Simulation summary

According to CHGNet 0.3.0 (machine-learned potential), rhombohedral BiScO3 (bismuth scandate) (space group R3c) (external pressure of 5 GPa) has an elastic constant C44 of 34.85 GPa, a Poisson's ratio (Hill average) of 0.386, a longitudinal speed of sound in a polycrystal of 4.664 km/s, a transverse speed of sound in a polycrystal of 2.008 km/s and an elastic Debye temperature of 285.2 K.

At the DFT-PBE level, cubic W (tungsten) (space group Im-3m) shows an elastic constant C44 of 145.3 GPa, a Poisson's ratio (Hill average) of 0.288, a longitudinal speed of sound in a polycrystal of 5.162 km/s, a transverse speed of sound in a polycrystal of 2.815 km/s and an elastic Debye temperature of 370.0 K. In experiments on it, the C44 is 160 GPa (bcc), the Poisson's ratio is 0.28 (polycrystal, 295 K), the longitudinal speed of sound is 5.22 km/s (ultrasonic), the transverse speed of sound is 2.88 km/s and the Debye temperature is 310 K (approximate value).

At the GFN1-xTB (tight binding) level, tetragonal HfSi4C5 (space group I-4m2) (remark: doubtful: the cell is unstable against strain in DFT) shows an elastic constant C44 of 29.17 GPa, a Poisson's ratio (Hill average) of 0.350, a longitudinal speed of sound in a polycrystal of 7.266 km/s, a transverse speed of sound in a polycrystal of 3.494 km/s and an elastic Debye temperature of 507.4 K.

At the PET-OMAD-S (machine-learned potential) level, CuAu-ordered GaAlN2 (space group P-4m2) shows an elastic constant C44 of 150.0 GPa, a Poisson's ratio (Hill average) of 0.262, a Vickers hardness (empirical estimate) of 16.07 GPa, a longitudinal speed of sound in a polycrystal of 8.342 km/s, a transverse speed of sound in a polycrystal of 4.739 km/s and an elastic Debye temperature of 706.8 K.